* Al$_4$Ti$_2$Lu [#139]: DFT-PBEsol heat of formation -0.41 eV atom⁻¹
* Hg$_2$Cd$_2$SeTe$_3$ [#160]: SCAN (remark: doubtful: it includes the strain energy of another functional's geometry) heat of formation -0.33 eV atom⁻¹
* Rb2BaSn2Te4 [C2/m]: DFT-HSE06 heat of formation -0.99 eV atom⁻¹
* PdK$_2$S$_3$ [#12]: optPBE-vdW heat of formation -0.76 eV atom⁻¹
* Zr$_3$TaC$_2$N$_2$ [#65]: PET-OMAD-S (machine-learned potential) heat of formation -1.41 eV atom⁻¹
* LiCu2BiS4 [I-42m]: DFT-HSE06 heat of formation -0.43 eV atom⁻¹
* W$_2$TaHfC$_4$ [#65]: DFT-r2SCAN heat of formation -0.37 eV atom⁻¹
* Pt$_3$PdZr$_4$Ge$_4$ [#215]: DFT-r2SCAN heat of formation -1.06 eV atom⁻¹
* Nb$_3$Li$_2$NaO$_6$ [#8]: GAM heat of formation -1.87 eV atom⁻¹
* potassium hexafluoropalladate(IV) (K$_2$PdF$_6$) [#164]: BLYP heat of formation -2.20 eV atom⁻¹ [observed: formation enthalpy -2040 kJ/mol (at 298 K, by solution calorimetry)]
* CuCo$_2$Hf [#123]: PET-OMat-S (machine-learned potential) heat of formation -0.22 eV atom⁻¹
* TaGa$_2$SbO$_8$ [#65]: DFT-PBEsol heat of formation -2.04 eV atom⁻¹
* ZnRh$_2$Ta [#139]: DFT-PBEsol heat of formation -0.59 eV atom⁻¹
* ZnCdAu$_2$ [#123]: DFT-HSE06 heat of formation -0.24 eV atom⁻¹
* SiGe$_2$P$_3$ [#2]: PBEsol+D3(BJ) heat of formation -0.01 eV atom⁻¹
* Pd5Pt3Si4 [I-42m]: MACE-MPA-0 (machine-learned potential) heat of formation -0.68 eV atom⁻¹